Q: What does GGA-PBE give for a hcp Pd(0001) slab in P6₃/mmc, no. 194 (film thickness 4.6 Å)?
A: The computed band-gap energy is 0.0 eV.
Experiment gives bulk Pd (Fm-3m) a band gap of 0 eV (a metal, no gap).

Task: estimate the rSCAN result for an Au₄V(110) slab in I4/m, no. 87 (film thickness 9.2 Å).
Answer: WF 5.0 eV

Task: estimate the GGA-PBE result for ordered InP₀.₅Sb₀.₅ in R3m, no. 160.
Answer: DOS within ~0.4 eV of E_F 0.074 states/eV per atom

Q: What does GGA-PBEsol give for a neutral Te-on-Re antisite in ReSTe in I-4m2 (24-atom cell)?
A: The average outward relaxation of the first-neighbor shell around the defect is -0.142 Å and the maximum atomic displacement in the host lattice is 0.434 Å.

Task: estimate the GGA-PBE result for ordered Ge₀.₅Si₀.₅O₂ in I4₁md, no. 109.
Answer: ΔE_f -2.1 eV/atom

Q: What does GGA-PBEsol give for a 2D sheet of ordered HfS₁.₅Se₀.₅?
A: The CBM depth below vacuum is 5.2 eV.

Task: estimate the DFT-LDA result for a neutral vacant silicon site (site 1 of 5) in SnSi₅C₆ in P3m1, no. 156 (48-atom supercell, referenced to the pure elements) (remark: doubtful: it includes the strain energy of another functional's geometry).
Answer: formation enthalpy 7.2 eV

Task: estimate the DFT-LDA result for a manganese substitutional on tin in SnGe₅ in P3m1, no. 156 (substitution level 1/4).
Answer: substitution energy 1.7 eV

Task: estimate the r²SCAN result for Co₂IrTa in P4/mmm, no. 123.
Answer: DOS within ~0.4 eV of E_F 0.691 states/eV per atom

Task: estimate the GGA-PBEsol result for an Al₂Pt(100) slab in I4/mcm, no. 140 (film thickness 9.1 Å).
Answer: WF 4.4 eV

Task: estimate the EAM (force field) result for Fe₂MoTi in P4/mmm, no. 123.
Answer: frequency of the lowest Γ-point optical mode (negative values denote imaginary frequencies) 166.0 cm-1

Task: estimate the GGA-PBEsol result for a Ga₄InAlP₄As₂(010) slab in Cm, no. 8 (film thickness 11.9 Å).
Answer: ionization potential (IP) 5.2 eV

Task: estimate the GGA-PBEsol result for Zn2STe in P3m1.
Answer: atomic volume 23 Å³ per atom

Q: What does revPBE give for a tetragonal HfO₂(100) slab (film thickness 3.6 Å)?
A: The computed band-gap energy is 4.0 eV.
In experiments on bulk HfO2 (monoclinic, P21/c), the band gap is 5.7 eV.

Task: estimate the PBE0@PBE result for HgP₄ in P2₁/c, no. 14.
Answer: computed smallest direct gap 1.875 eV

Q: What does HSE06@PBE give for a 2D sheet of InSbSTe₂ in R3m, no. 160 (2 monolayers)?
A: The computed smallest direct gap is 1.238 eV.

Q: What does PET-OMAD-S (machine-learned potential) give for In3Al2GaP3As3 in Cm?
A: The atomic volume is 24 Å³ per atom.

Q: What does SevenNet-l3i5 (machine-learned potential) give for B1 BaO?
A: The atomic volume is 22 Å³ per atom.

Task: estimate the GGA-PBE result for a neutral N vacancy (site 3 of 8) in SiGe5N8 in Pm (28-atom cell) (remark: doubtful).
Answer: net magnetic moment of the simulation cell (spin only) 0.387 Bohr magnetons and maximum site-projected spin moment 0.022 Bohr magnetons

Q: What does GGA-PBE give for an ordered Hf₀.₅Zr₀.₅S₂(100) slab in I-4m2, no. 119 (film thickness 5.1 Å)?
A: The CBM depth below vacuum is 5.0 eV.

Q: What does SCAN give for TiO₂ in P6₃/mmc, no. 194 (remark: doubtful: it includes the strain energy of another functional's geometry)?
A: The ΔE_f is -3.2 eV/atom.
Experiment gives TiO2 (phase not stated) a formation enthalpy of -944.7 kJ/mol (298 K).

Task: estimate the DFT-LDA result for a neutral vacant antimony site in SbBN₂ in P-3m1, no. 164 (32-atom supercell, referenced to the pure elements) (remark: doubtful: it includes the strain energy of another functional's geometry).
Answer: formation enthalpy 1.3 eV

Q: What does PET-OMAD-S (machine-learned potential) give for a B1 PbTe(001) slab (film thickness 12.9 Å)?
A: The surface energy σ is 0.2 J m-2.

Q: What does LDA (VWN) give for a slab cut parallel to the (111) plane of Cu (~8 Å thick)?
A: The DOS within ~0.2 eV of E_F is 0.343 states/eV per atom.

Q: What does DFT-LDA give for Zn₄TeSSe₂ in Pm, no. 6?
A: The ΔE_f is -0.6 eV/atom.

Q: What does MACE-MPA-0 (machine-learned potential) give for Na₃LiSb₂Nb₂O₁₂ in R3, no. 146?
A: The ΔE_f is -2.2 eV/atom.

Task: estimate the GGA-PBEsol result for a TaTiO₄(010) slab in Cmmm, no. 65 (film thickness 10.1 Å).
Answer: DOS within ~0.2 eV of E_F 0.441 states/eV per atom, spin polarisation in the vicinity of the Fermi level 63.36 % and maximum site-projected spin moment 0.535 Bohr magnetons

Task: estimate the HSE result for a MgO(001) slab (film thickness 8.4 Å).
Answer: ionization potential (IP) 6.4 eV
Experimentally, MgO (Fm-3m) has an ionisation energy of 6.7 eV (MIES).

Task: estimate the PBE+D3 result for a CuLiO(100) slab in I4/mmm, no. 139 (film thickness 8.5 Å) (remark: doubtful: it includes the strain energy of another functional's geometry).
Answer: surface energy σ 2.6 J m-2

Q: What does GGA-PBEsol give for an α-ZrSi(010) slab (film thickness 7.5 Å)?
A: The mean nearest-neighbour (NN) spacing is 2.539 Å, the film thickness (nucleus to nucleus) is 5.765 Å and the minimum interatomic distance is 2.393 Å.

Q: What does PET-OMAD-S (machine-learned potential) give for β-Sn in I41/amd?
A: The atomic volume is 27 Å³ per atom.
Experiment gives Sn (I41/amd) a volume of 27.05 Å³/atom (diffraction).

Task: estimate the PBEsol+D3(BJ) result for P2Se3 in C2/m (remark: doubtful: the gap is so narrow that the bands may be inverted).
Answer: average electron effective mass 0.23 mₑ